DFT results

At the r2SCAN level, VNi in P21/m shows a theoretical band gap of 0.00 eV.
According to HSE06, α-TiAu (+1.12% shear strain between [110] and [001]) has a theoretical band gap of 0.00 eV.
According to RS-DDH, delafossite InCuO2 has a theoretical band gap of 2.03 eV.
According to HSE06, CaMnSi2O6 in R-3, No. 148 (-3% uniaxial strain along [11-20], other dimensions held) has a theoretical band gap of 3.24 eV.
According to r2SCAN, Hf3TiC2N2 in P-6m2, No. 187 has a theoretical band gap of 0.00 eV.
According to HSE06, BaGeO3 in P212121, No. 19 has a theoretical band gap of 5.49 eV.
At the DSH level, Cs2Rb2AuI2Cl in P2/m, No. 10 shows a theoretical band gap of 5.04 eV.
According to GW (G₀W₀@r2SCAN), K2YSbTe4 in P2/m, No. 10 has a theoretical band gap of 1.93 eV.
At the rev-vdW-DF2 level, Rh3In in Pm-3m, No. 221 (on the lattice of Pt3In) shows a theoretical band gap of 0.00 eV.
According to GW (G₀W₀@HSE06), SrPbF6 in R-3, No. 148 has a theoretical band gap of 6.73 eV.
According to HISS, VMnAl2 in F-43m, No. 216 (-3% uniaxial strain along [110]) (remark: doubtful: the k-points may have missed a band edge, or a crossing of bands) has a theoretical band gap of 0.28 eV.
According to OFR2, Sc6Sb2PS3 in C2/m, No. 12 has a theoretical band gap of 0.00 eV.
According to r2SCAN, KCoTe2 in R3m, No. 160 has a theoretical band gap of 0.39 eV.
According to HSEsol, ZrMo2C in Cmmm has a theoretical band gap of 0.00 eV.
According to TASK, HgCdC4N4S4 in I-4, No. 82 (-1.5% uniaxial strain along [100]) has a theoretical band gap of 3.29 eV. In the lab, unstrained HgCdC4N4S4 (I-4) shows a band gap of 3.27 eV.
According to r2SCAN+D3(BJ)-ATM, Hf3S3Se2Te in P3m1 (+2.25% biaxial strain in the (0001) plane, other dimensions held) (remark: doubtful: the gap is so narrow that the bands may be crossed or inverted) has a theoretical band gap of 0.10 eV.
At the r2SCAN level, Ca2Pd2CoNiP4 in C222, No. 21 shows a theoretical band gap of 0.00 eV.
At the LDA level, KRbAl2Se4 in Pm, No. 6 (on the lattice of KRbAl2S4) shows a theoretical band gap of 2.54 eV.
At the DD-r2SCANH level, Sr3AsBr3 in Pm-3m shows a theoretical band gap of 3.11 eV.
According to PBEsol, SrCa2SSe2 in Immm, No. 71 (-2.4% biaxial strain in the (001) plane) has a theoretical band gap of 1.71 eV.
According to HSE06, TaNbW3 in I4mm, No. 107 has a theoretical band gap of 0.00 eV.
According to HSE06, Mg2Hg3S4Se in R3m has a theoretical band gap of 0.90 eV.
According to HSE06, NiPt3Si8 in Pm-3m has a theoretical band gap of 0.00 eV.
According to HSEsol, TiAu4Al3 in P4/mmm, No. 123 has a theoretical band gap of 0.00 eV.